Calculated properties

formula	symmetry	case	theory	result	observed
A15 Ti3Ir	Pm-3n	-0.8% uniaxial strain along [111]	PBE	unit-cell parameter a 5.019 Å; density 8.823 g/cm^3; mean nearest-neighbor separation 2.577 Å; minimum distance from Ti to its nearest neighbors 2.510 Å; longest Ti–X distance (X = first-shell neighbor) 3.095 Å; average lateral strain 0.484 %	unstrained Ti3Ir (Pm-3n): a = 5.002 Å (diffraction)
GaIn$_{3}$Se$_{2}$S$_{2}$	P3m1	-3% biaxial strain in the (0001) plane	PBE+D3(BJ)	unit-cell parameter a 3.768 Å; lattice constant c 16.59 Å; density 5.178 g/cm^3; mean nearest-neighbor separation 2.526 Å; minimum distance from S to its nearest neighbors 2.508 Å; longest S–X distance (X = first-shell neighbor) 2.511 Å	-
CuGaO2	Cmc21	+1.5% biaxial strain in the (001) plane	rev-vdW-DF2	unit-cell parameter a 3.249 Å; b lattice parameter 5.946 Å; lattice constant c 9.805 Å; density 5.795 g/cm^3; mean nearest-neighbor separation 1.894 Å; minimum distance from Ga to its nearest neighbors 1.841 Å	unstrained CuGaO2 (R-3m): density 6.034 g/cm³ (X-ray)
Pb$_{4}$Sr$_{3}$Ba	Cm	-0.5% biaxial strain in the (001) plane	PBE	unit-cell parameter a 10.32 Å; b lattice parameter 9.431 Å; lattice constant c 6.824 Å; density 6.638 g/cm^3; mean nearest-neighbor separation 3.342 Å; minimum distance from Pb to its nearest neighbors 3.138 Å	-
HfNb2CN2	P-3m1	-	PBEsol	unit-cell parameter a 3.146 Å; lattice constant c 7.687 Å; density 10.19 g/cm^3; mean nearest-neighbor separation 2.200 Å	-
In2Ga2AlN5	C2221	+0.5% uniaxial strain along [010]	PBE	unit-cell parameter a 4.692 Å; b lattice parameter 23.86 Å; lattice constant c 4.692 Å; density 5.894 g/cm^3; mean nearest-neighbor separation 2.007 Å; minimum distance from N to its nearest neighbors 1.922 Å	-
HfZr3O8	Amm2	-1% biaxial strain in the (001) plane	r²SCAN	unit-cell parameter a 3.557 Å; b lattice parameter 7.112 Å; lattice constant c 10.47 Å; density 7.272 g/cm^3; mean nearest-neighbor separation 2.058 Å; minimum distance from Zr to its nearest neighbors 2.061 Å	-
rock salt silver chloride	Fm$\bar{3}$m	started as rocksalt	PBEsol	unit-cell parameter a 5.445 Å; density 5.898 g/cm^3; mean nearest-neighbor separation 2.722 Å; minimum nearest-neighbour distance for Ag 2.722 Å	a = 5.56 Å (NaCl type), density 5.5 g/cm³ (specific gravity)